Calculated properties

Formula  Space group  System  Method  V/N [Å³/atom]  observed
LiPd intermetallic  R3̄m, rhombohedral  -  DFT (PBEsol)  13.5  LiPd (P-6m2): volume 13.85 Å³/atom (diffraction)
W6PtAl  Pm-3  -  r2SCAN meta-GGA  15.3  -
LaCrGe3  P63/mmc  +1.5% uniaxial strain along [11-20]  DFT (PBE)  19.4  unstrained LaCrGe3 (P63/mmc): volume 19.20 Å³/atom (295 K, diffraction)
ordered PbS₀.₅Se₀.₅  R3̄m, rhombohedral  -  DFT (PBEsol)  27.0  -
LiNiSi₂ (lithium nickel silicide)  Cmcm, orthorhombic  -  DFT (PBE)  14.3  -
CoNiB₂ (cobalt nickel boride)  Amm2, orthorhombic  -  DFT (PBEsol)  7.7  -
NiVO₃ (nickel vanadium oxide)  Cmcm, orthorhombic  -  MACE-MPA-0 (machine-learned potential)  14.3  -
ordered RuGe₀.₂₅Si₀.₇₅  R3, rhombohedral  -  r2SCAN+rVV10  13.3  -